Crystal; Symmetry; Case; measured; Theory; Remark; Result
Ta2SiP; P4mm; keeping the W2SiP lattice; -; r2SCAN-L; -; calculated energy band gap 0.0 eV
monoclinic HfO2; P21/c; -; smallest direct gap 5.61 eV (monoclinic, powder, 300 K, diffuse reflectance); HSE; -; calculated lowest direct band-gap energy E_dir 5.699 eV
RaPbSe2; R-3m; -; -; HSE; -; lowest optical phonon frequency at Γ (imaginary shown as negative) 31.39 cm⁻¹
chalcopyrite CdSnAs2; I-42d; -; formation enthalpy -60.7 kJ/mol; PET-OMat-S+D3(BJ) (machine-learned potential); -; formation energy -0.1 eV atom⁻¹
MoAs2; Fd-3m; -; -; rev-vdW-DF2; -; formation energy 0.8 eV atom⁻¹
Cs4H4S2TeSe; Cm; -; -; GGA-PBEsol; doubtful; hole effective mass (harmonic mean over directions) 0.917 m_e
Ni2YB2C; I4/mmm; -; -; GGA-PBEsol; -; V/N 11 Å³ per atom
BaMoO4; I41/amd; -; BaMoO4 (I41/a): volume 16.67 Å³/atom (298 K, diffraction); LDA; -; V/N 18 Å³ per atom
Be3CdTe4; Pmm2; -; -; HSE; -; B_0 54 GPa
Fe3Ge; Fm-3m; -1.2% uniaxial strain along [111]; unstrained Fe3Ge (Fm-3m): saturation moment per atom 1.323 μB (saturation magnetisation); GGA-PBEsol; -; total magnetic moment per atom 1.3 μB per atom
Sn3Rh4Nb4Sb; P-43m; (111) in-plane biaxial strain of -1%; -; GGA-PBEsol; -; V/N 19 Å³ per atom
ZnSbS; Pmn21; -; -; GAM; -; V/N 28 Å³ per atom
Cu3PtSr2; R-3m; keeping the Sr2PtPd3 lattice; -; r2SCAN+SOC; -; mean density of states in a window of roughly ±0.2 eV centred on E_F 0.473 states/eV per atom
LiAu2Si; Fm-3m; -; -; GGA-PBEsol; doubtful: two programs disagree under PBEsol; electron-phonon interaction constant lambda 0.685
spinel ZnGa2O4; Fd-3m; -1.5% uniaxial strain along [110]; unstrained ZnGa2O4 (Fd-3m): highest zone-centre phonon 714 cm⁻¹ (Raman); GGA-PBEsol; without LO-TO splitting; highest phonon wavenumber at q = 0 (without LO–TO splitting) 688 cm⁻¹
Ir7Nb; Fm-3m; -; -; r²SCAN; -; calculated energy band gap 0.0 eV
ZnMgCd4Se5Te; Cm; (001) in-plane biaxial strain of -2%; -; r²SCAN; without LO-TO splitting; highest phonon wavenumber at q = 0 (without LO–TO splitting) 307 cm⁻¹
AgAl; P4/mmm; -; -; MACE-MPA-0 (machine-learned potential); -; formation energy 0.0 eV atom⁻¹
ordered Rb0.5Li0.5GaS2; I-4; -; -; r²SCAN; -; "lowest optical phonon frequency at Γ (imaginary shown as negative) 63.69 cm⁻¹; average high-frequency dielectric constant 4.461; orientationally averaged refractive index in the long-wavelength limit 2.112; birefringence (n_e − n_o) -0.061"
ordered Mg0.6Zn0.4S0.6Se0.4; R3m; uniaxial [1-100] strain of -1.5%; -; r²SCAN; without LO-TO splitting; highest phonon wavenumber at q = 0 (without LO–TO splitting) 392 cm⁻¹
Ba2GaBiO6; Fm-3m; -; -; B1WC; -; V/N 13 Å³ per atom
pyrite-type SiO2; Pa-3; -; "SiO2 (P3221): Young's modulus 95.6 GPa (single crystal, Hill average of measured single-crystal constants); SiO2 (amorphous): Poisson's ratio 0.17 (glass); SiO2 (amorphous, fused quartz): shear modulus 31 GPa (293 K)"; PET-OMAD-S (machine-learned potential); -; "VRH shear modulus G 221.7 GPa; modulus of elasticity (Hill average) 543.5 GPa; elastic stiffness coefficient c11 646.2 GPa; elastic stiffness coefficient c12 172.6 GPa; elastic stiffness coefficient c44 212.1 GPa; ν_VRH 0.226"
1T-PtTe2; -; (0001) in-plane biaxial strain of -2.4%; -; PBEsol+SOC; doubtful: it relaxed to a cell whose proportions differ from the given one's by over 8%; lowest optical phonon frequency at Γ (imaginary shown as negative) 110.5 cm⁻¹
MgTe2; Pnnm; -; -; r²SCAN; -; "lowest optical phonon frequency at Γ (imaginary shown as negative) 39.72 cm⁻¹; mean κ_lat (T = 300 K) 4.001 W/m-K; mean phonon thermal conductivity κ_ph at room temperature, excluding phonon-isotope scattering 4.149 W/m-K"